Computed values

tetragonal ZrSnTe [P4/nmm, No. 129], (100) slab, film 4.1 angstroms in thickness
functional: PBE
remark: doubtful
electronic density of states near the Fermi level (within about 0.2 eV): 0.750 states/eV per atom

W2MoSi4Ge2 [C2]
functional: PBE0
remark: doubtful: it includes the strain energy of another functional's geometry
ΔE_mix vs. C222 W2MoSi6 and C222 W2MoGe6: 26.55 meV/atom

monoclinic Sb4AsTe4Br [Cm, No. 8], atomically thin sheet, 1L nanosheet
functional: HSE06
remark: doubtful
electron affinity (EA): 4.49 eV

monoclinic WSSe [Cm, No. 8], atomically thin sheet, 3 monolayers
functional: r²SCAN+D3(BJ)
remark: doubtful
electron affinity (EA): 3.74 eV

tetragonal TiTaRu2 [P4/mmm, No. 123], (110) slab, film 6.6 angstroms in thickness
functional: PBEsol
workfunction: 4.67 eV

rhombohedral NbSTe [R3m, No. 160]
functional: vdW-DF-C09
heat of formation: -0.86 eV/atom

hexagonal Li2AgP [P6_3/mmc, No. 194], Cd_Li defect, Cd doping level: 6.25%
functional: PBEsol
electronic density of states near the Fermi level (within about 0.4 eV): 0.103 states/eV per atom

trigonal Al5GaN6 [P31m, No. 157], (10-10) slab, film 14.1 angstroms in thickness
functional: PBEsol
E_vac − E_VBM: 5.90 eV

tetragonal InGaAl2Sb4 [I-42m, No. 121]
functional: PBEsol
remark: doubtful
average ε_∞: 16.51
directionally averaged long-wavelength refractive index: 4.063

tetragonal diplatinum silicide [I4/mmm, No. 139], (100) slab, film 9.8 angstroms in thickness
functional: PBEsol
remark: doubtful
electronic density of states near the Fermi level (within about 0.2 eV): 0.431 states/eV per atom

tetragonal MgSc2Ga2 [P4/mbm, No. 127], (100) slab, film 7.2 angstroms in thickness
functional: r2SCAN
mean nearest-neighbour distance: 2.765 Å
distance between the top and bottom atomic planes of the slab: 5.875 Å
shortest interatomic distance: 2.689 Å

orthorhombic ordered Si0.5Sn0.5 [Imm2, No. 44], (010) slab, 3.7 Å thick hydrogen-passivated film
functional: r2SCAN
E_vac − E_VBM: 5.14 eV

monoclinic TaVO5 [P2_1/m, No. 11], (010) slab, film 7.5 angstroms in thickness
functional: PBE
electron affinity (EA): 5.00 eV

tetragonal TiNb [I4_1/amd, No. 141], (110) slab, film 9.1 angstroms in thickness
functional: PBE
remark: doubtful: it includes the strain energy of another functional's geometry
surface energy per unit area: 2.00 J m-2

GeSiO4 [Cmmm]
functional: LDA
calculated band gap E_g: 2.91 eV

SnGeSe2 [Pmc21]
functional: rev-vdW-DF2
calculated band gap E_g: 0.61 eV

Pt2GeSi, (100) film, about 7 Å thick (on the ordered crystal's own axes), with Pd for the outermost Ge
functional: LDA
calculated band gap E_g: 0.00 eV

trigonal ordered In0.5Al0.5P [P3m1, No. 156], V_Al^{×} defect (site 1 of 2), 32 atoms per supercell
functional: PBE
remark: doubtful: the moment doesn't fit the electron count, so bands are partly filled on this k-mesh
calculated largest spacing between adjacent energy levels near the Fermi level: 0.939 eV
calculated energy gap between occupied and unoccupied states: 0.000 eV
measured: In0.5Al0.5P (zincblende random alloy, F-43m): smallest direct gap 2.6 eV (film, low-temperature optical absorption)

trigonal TiMoS3Se [P3m1, No. 156], Se_S^{×} defect (site 2 of 3), 24-atom host supercell, chemical potentials taken from the elemental phases
functional: PBE+D3(BJ)
formation enthalpy: 0.43 eV

monoclinic ordered Bi2Se1.5Te1.5 [P2/m, No. 10], atomically thin sheet, 2 monolayers
functional: PBE+D3(BJ)
E_vac − E_VBM: 5.23 eV

orthorhombic PtNiGe2 [Pmn2_1, No. 31], (100) slab, film 5.4 angstroms in thickness
functional: PBEsol
workfunction: 4.66 eV

tetragonal ordered Ge2.5Si0.5N4 [I-4, No. 82], V_Ge^{×} defect (site 2 of 2), 28-atom host supercell, chemical potentials taken from the elemental phases
functional: PBE
formation enthalpy: 7.59 eV

GaAlSb2 [P3m1], neutral Ga-on-Al antisite (site 3 of 3), 36-atom cell
functional: PBEsol
mean radial displacement of the defect's first coordination shell (positive outward): -0.016 Å
max. displacement of host atoms: 0.016 Å

pyrite-type PtBi2 [Pa-3], (001) surface, 13.4 Å film
functional: LDA
workfunction: 4.18 eV

cubic CaHgBi [F-43m, No. 216]
functional: PBEsol
a-axis lattice constant: 7.146 Å

rhombohedral BFO [R3c, No. 161], V_Bi^{×} defect, 30-atom host supercell, chemical potentials taken from the elemental phases
functional: PBEsol
formation enthalpy: 3.42 eV

η-AuSn4 [Ccce, No. 68], (001) slab, film 12.9 angstroms in thickness
functional: LDA
electronic density of states near the Fermi level (within about 0.2 eV): 0.492 states/eV per atom

ordered In0.5Ga0.5N, slab model of the (010) surface, thickness: approx. 12 Å, indexing: ordered cell, substitution: Y for outermost In
functional: PBEsol
electron affinity (EA): 2.33 eV

vacancy-ordered double perovskite cesium hexabromoplatinate, (110) slab, film 7.8 angstroms in thickness
functional: r2SCAN
electron affinity (EA): 4.78 eV

t-hafnia, (100) slab, film 5.4 angstroms in thickness
functional: revPBE
E_vac − E_VBM: 4.85 eV

tetragonal CoCu2 [I4/mmm, No. 139], (001) slab, film 22.5 angstroms in thickness
functional: PBE
electronic density of states near the Fermi level (within about 0.2 eV): 0.853 states/eV per atom
spin polarization near E_F: -61.90 %
max. atomic spin moment m_s: 1.647 μ_B

hexagonal TiSiC2 [P6_3mc, No. 186], (10-10) slab, film 14.0 angstroms in thickness
functional: LDA
E_vac − E_VBM: 5.02 eV